DFT results

formula & symmetry & case & method & remark & result & experiment \\
\hline
Li3CrMo2O6 & C2/m & - & PBEsol & not the ground state & net moment 0.14 μB/atom & - \\
ordered Hg$_{0.5}$Zn$_{0.5}$Se & Pmc2$_1$ & - & PBEsol & - & lowest optical phonon at the zone centre (negative if imaginary) 22.90 cm⁻¹; mean lattice thermal conductivity at 300 K 1.769 W/(m K); mean lattice thermal conductivity at 300 K with a single isotope of each element 1.781 W/(m K) & - \\
CsPbBr$_3$ (cesium lead bromide) & Cmcm & - & r²SCAN & - & volume 38.9 Å³/atom & CsPbBr3 (Pnma): volume 39.83 Å³/atom (diffraction) \\
Na$_2$GaF$_5$ & P4/mmm & - & PET-MAD-S 1.6 (machine-learned potential) & doubtful: the cell is unstable against strain in DFT & elastic constant C11 55.90 GPa; elastic constant C12 8.76 GPa; elastic constant C13 10.18 GPa; elastic constant C33 157.5 GPa; elastic constant C44 -21.12 GPa & - \\
MgZn$_5$Se$_4$Te$_2$ & P3m1 & - & PBEsol & - & volume 24.9 Å³/atom & - \\
MgCdO2 & Pmmn & on the lattice of MgZnO2 & LDA (VWN) & - & calculated band gap 1.64 eV & - \\
Nb$_2$VAu$_2$ & I4/mmm & - & r²SCAN & - & density of states within about 0.2 eV of the Fermi level 0.733 states/eV per atom; Drude plasma energy (mean over directions) 4.080 eV; Drude plasma energy (in the basal plane) 4.369 eV; Drude plasma energy (along c) 3.428 eV; resistivity times mean free path, ρλ (mean over directions) 11.52 10⁻¹⁶ Ω m²; resistivity times mean free path, ρλ (in the basal plane) 10.10 10⁻¹⁶ Ω m² & - \\
YTiP$_2$ & R-3m & - & HSE06 & - & volume 18.4 Å³/atom & - \\
CdTi & P-6m2 & on the lattice of MgTi & r²SCAN & - & density of states within about 0.2 eV of the Fermi level 0.695 states/eV per atom; Drude plasma energy (mean over directions) 3.475 eV; Drude plasma energy (in the basal plane) 4.221 eV; resistivity times mean free path, ρλ (mean over directions) 19.70 10⁻¹⁶ Ω m²; resistivity times mean free path, ρλ (in the basal plane) 13.51 10⁻¹⁶ Ω m² & - \\
LiLa$_2$CuO$_2$S$_2$ & P-4m2 & - & r²SCAN & - & lattice constant a 3.999 Å; lattice constant c 8.561 Å; density 5.392 g/cm³; mean distance to the nearest neighbour 2.385 Å; shortest distance from O to its first shell of neighbours 2.362 Å; longest distance from O to its first shell of neighbours 2.362 Å & - \\
CdAl$_2$Te$_4$ & P-42m & in the unit cell of ZnAl$_2$Te$_4$ & evGW0@PBEsol & - & calculated smallest direct gap 2.345 eV & - \\
K$_2$AgYI$_6$ & R3 & - & MVS & - & calculated band gap 3.45 eV & - \\
CaYSeS & R3m & +1.2% shear strain between [0001] and [1-100] & PBEsol & without LO-TO splitting & top optical phonon 284 cm-1 & - \\
Sc2ZrGa & P4/mmm & - & r²SCAN & - & resistivity from phonons at 300 K (in the basal plane) 36.68 μΩ cm; resistivity from phonons at 300 K (along c) 92.91 μΩ cm; electron-phonon coupling constant λ 0.519; electrons' mean free path at 300 K 3.138 nm & - \\
InAl$_2$P$_2$Bi & I-4m2 & - & PBEsol & - & volume 25.5 Å³/atom & - \\
LiTiPdAl & F-43m & - & sX-LDA & - & calculated band gap 0.54 eV & - \\
LaRhAs & P6$_3$/mmc & - & rev-vdW-DF2 & - & calculated band gap 0.00 eV & - \\
ZnHfSb & P4/nmm & - & r²SCAN & - & volume 21.1 Å³/atom & - \\
KAlSeTe & I212121 & +1.2% uniaxial strain along [010] & r²SCAN & - & longest distance from Te to its first shell of neighbours 2.628 Å; mean transverse strain -0.485 % & - \\
Ag$_2$TeBr$_6$ & R-3 & - & HSE12 & - & calculated band gap 3.17 eV & - \\
Na$_3$Cu$_2$AuC$_6$ & C2/m & - & PBEsol & doubtful & mean electronic relative permittivity 5.057; long-wavelength refractive index (mean over directions) 2.249 & - \\
InGaNAs & Pmc2$_1$ & - & vdW-DF3-opt1 & - & volume 18.7 Å³/atom & - \\
PrNiB$_2$ & Amm2 & - & r²SCAN & not the ground state & energy of formation -0.38 eV/atom & - \\
Ag$_3$AuSe$_2$ & R32 & uniaxial strain ε = -2% along [11-20] & HSE06 & - & calculated band gap 0.60 eV & unstrained Ag3AuSe2 (I4132): band gap 0.9 eV (powder, diffuse reflectance) \\
HfV$_2$C$_2$ & R-3m & - & PBEsol & without LO-TO splitting & top optical phonon 638 cm-1 & - \\
inverse spinel Mg2SnO4 & Imma & - & HSE06 & - & calculated band gap 4.46 eV & - \\
Ti$_4$IrCu$_3$ & P4mm & - & r²SCAN-L & - & density of states within about 0.2 eV of the Fermi level 0.695 states/eV per atom & - \\
TaNbWRu & P4mm & - & SevenNet-0 (machine-learned potential) & - & elastic constant C44 49.48 GPa; Poisson's ratio (Hill average) 0.421; longitudinal speed of sound in a polycrystal 4.267 km/s; transverse speed of sound in a polycrystal 1.575 km/s; elastic Debye temperature 207.2 K & - \\
Zr$_4$Au$_3$In & P4/mmm & - & PBEsol & - & energy of formation -0.51 eV/atom & - \\
LaAlTe$_2$ & Pm & uniaxial strain ε = -1.2% along [001] & PET-OMat-S (machine-learned potential) & - & lowest optical phonon at the zone centre (negative if imaginary) 72.72 cm⁻¹ & - \\
18R-zinc sulfide & R3m & - & PBEsol & without LO-TO splitting & top optical phonon 338 cm-1 & ZnS (F-43m): highest zone-centre phonon 278 cm⁻¹ (at 16 K, by Raman scattering) \\
CaBeZn$_2$O$_4$ & I-42m & - & r²SCAN & doubtful: it relaxed to a cell whose proportions differ from the given one's by over 8%; without LO-TO splitting & top optical phonon 695 cm-1 & - \\